First-principles data

At the PBE0 level, zincblende CdSe (F-43m) (-3% strain applied along the [110] axis) shows a calculated smallest direct gap of 2.042 eV, an energy relative to the unstrained cell of 3.963 meV/atom and a uniaxial stress, positive in tension of -1.460 GPa. As measured, unstrained CdSe (zincblende, F-43m) has a band gap of 1.67 eV.
According to evGW@r2SCAN, TlHfS$_2$Cl (P2$_1$/m) has a calculated smallest direct gap of 3.025 eV.
According to r2SCAN, Ga$_5$AlN$_6$ (gallium aluminum nitride) (Cmmm) has a calculated smallest direct gap of 2.025 eV.
According to HSE06, MgCd$_3$Hg$_2$Te$_6$ (magnesium cadmium mercury telluride) (P3m1) has a calculated smallest direct gap of 0.869 eV.
At the DD-r2SCANH level, InAl$_3$N$_4$ (indium aluminum nitride) (R3m) (+1.2% (0001) biaxial strain) shows a calculated smallest direct gap of 3.059 eV.
According to WC, Na$_2$LiInI$_4$ (sodium lithium indium iodide) (I4/mmm) has a calculated smallest direct gap of 1.331 eV.
According to r2SCANh, ZnYScSSe3 (P1) (on the lattice of ZnScInSSe3) has a calculated smallest direct gap of 3.152 eV.
According to HSE06, Ti$_2$Fe$_3$P$_2$ (titanium iron phosphide) (R3m) (cell parameters taken from Ti$_2$Ru$_3$P$_2$) has a calculated smallest direct gap of 1.678 eV.
At the HSE06 level, In2P2S2Te5Se (P1) (-0.5% uniaxial strain along [010]) shows a calculated smallest direct gap of 1.421 eV.
According to r2SCAN, Li$_2$ScYSe$_4$ (lithium scandium yttrium selenide) (P2/m) has a calculated smallest direct gap of 1.722 eV.
According to HSE06, CaAl$_2$O$_4$ (calcium aluminum oxide) (P2$_1$/m) (+2.4% strain along the [100] axis, no transverse cell relaxation) has a calculated smallest direct gap of 6.803 eV.
At the HSE06 level, Li$_2$MgCl$_2$Br$_2$ (Cmmm) shows a calculated smallest direct gap of 6.283 eV, a shear modulus (Hill average) of 11.65 GPa, a Young's modulus (Hill average) of 30.05 GPa, a Poisson's ratio (Hill average) of 0.290, a longitudinal speed of sound in a polycrystal of 3.658 km/s and a transverse speed of sound in a polycrystal of 1.990 km/s.
At the DSH level, 2H-MoTe2 (P63/mmc) shows a calculated smallest direct gap of 1.406 eV. Measurements on MoTe2 (P63/mmc) find a smallest direct gap of 1.06 eV (spectroscopic ellipsometry).
At the evGW0@r2SCAN level, Zn$_2$InAl$_3$O$_8$ (zinc indium aluminum oxide) (R-3m) shows a calculated smallest direct gap of 5.523 eV.
At the GW (G₀W₀@r2SCAN) level, Li$_5$PS (P4/mmm) shows a calculated smallest direct gap of 3.432 eV.
At the DD-r2SCANH level, Mg$_3$Zn$_2$S$_5$ (magnesium zinc sulfide) (R-3m) shows a calculated smallest direct gap of 3.468 eV.
At the DD-RSH-CAM level, ZnTe (zinc telluride) (Pmmn) shows a calculated smallest direct gap of 2.463 eV. Experiment gives ZnTe (F-43m) a band gap of 2.26 eV.
According to AM05, Ga4BP5 (I-4) (on the lattice of Ga4BAs5) has a calculated smallest direct gap of 1.514 eV.
According to PBEsol, Mg$_2$CdZn$_2$O$_5$ (magnesium cadmium zinc oxide) (R-3m) (+0.75% strain applied along the [1-100] axis) has a calculated smallest direct gap of 1.417 eV.
According to HSE06, Lu$_4$Se$_3$S$_3$ (Pmc2$_1$) has a calculated smallest direct gap of 1.568 eV.
At the HSE06 level, K$_4$SeTe (R-3m) shows a calculated smallest direct gap of 2.780 eV.
According to HSE06, NbIrPb (F-43m) has a calculated smallest direct gap of 1.924 eV and a hole mass (harmonic mean over directions) of 0.659 m_e.
According to HISS, SbTeS2 (P1) has a calculated smallest direct gap of 1.175 eV.
At the LDA level, Na$_2$MgCdAs$_2$ (sodium magnesium cadmium arsenide) (P-4m2) shows a calculated smallest direct gap of 0.149 eV.
According to HSE06, K$_2$CdSiTe$_4$ (I-42m) has a calculated smallest direct gap of 1.932 eV.
According to r2SCAN, Zn$_4$SSe$_3$ (Cm) has a calculated smallest direct gap of 1.975 eV.
According to r2SCAN, MgCd$_2$ZnSO$_3$ (Pm) has a calculated smallest direct gap of 0.931 eV.
According to HSE06+D3(BJ), GeBiSe$_3$ (R-3) has a calculated smallest direct gap of 0.693 eV and a hole mass (harmonic mean over directions) of 0.264 m_e.
At the r2SCAN50+SOC level, Sr4SSe3 (R-3m) shows a calculated smallest direct gap of 6.057 eV.
At the HSE06 level, ZnGa$_2$SnN$_4$ (zinc gallium tin nitride) (I-42m) shows a calculated smallest direct gap of 1.931 eV.
At the r2SCAN level, HfSn$_2$PtS$_8$ (hafnium tin platinum sulfide) (C2/m) (-3% (100) biaxial strain) shows a calculated smallest direct gap of 0.965 eV.
According to HSE06, Hg$_2$GeTe$_4$ (I-4) has a calculated smallest direct gap of 0.834 eV. In the lab, it shows a band gap of 0.4 eV (polycrystal, Goldsmid-Sharp estimate from the measured Seebeck maximum).